Calculated properties

zincblende aluminium arsenide (space group F4̄3m, No. 216) (uniaxially strained by +1.2% along [001]) was studied in DFT-PBE (remark: without LO-TO splitting), where its highest zone-center phonon equals 345 cm⁻¹. In experiments on unstrained AlAs (zinc blende, F-43m), the highest zone-centre phonon is 363 cm⁻¹ (Raman).
rhombohedral Bi₃Se₄ (space group R3̄m, No. 166) (uniaxially strained by +0.8% along [11̄00]) was studied in PBE+D3(BJ) (remark: doubtful), where its energy relative to the unstrained cell equals -0.073 meV/atom.
Within SevenNet-l3i5 (machine-learned potential), trigonal HgZnS₂ (space group P3m1, No. 156) (same cell size and shape as HgZnSe₂) (remark: without LO-TO splitting) is found to have a highest zone-center phonon of 245 cm⁻¹.
Within PET-OMat-S (machine-learned potential), MoRu (space group P4/mmm) is found to have a lowest optical phonon at the zone centre (negative if imaginary) of 131.8 cm⁻¹.
Within MACE-MPA-0 (machine-learned potential), HfGe3Si2N8 (space group Pm) is found to have a bulk modulus of 174 GPa.
cubic perovskite PbSnO3 (space group Pm-3m) was studied in vdW-DF-C09, where its computed band gap equals 0.69 eV. When PbSnO3 (Fd-3m) is measured, the band gap is 2.8 eV (powder, UV-vis diffuse reflectance).
Within DFT-PBE, SnSi4C5 (space group I-4m2) (-0.75% biaxial strain in the (001) plane) (remark: doubtful) is found to have a static dielectric constant of 11.2.
hexagonal CaHfNi₁₀ (space group P6/mmm, No. 191) was studied in DFT-PBEsol, where its density equals 8.851 g/cm³, its mean distance to the nearest neighbour equals 2.430 Å, its lattice constant a equals 4.725 Å, its lattice constant c equals 7.815 Å and its mean distance from the Ni site to its first shell of neighbours equals 2.464 Å.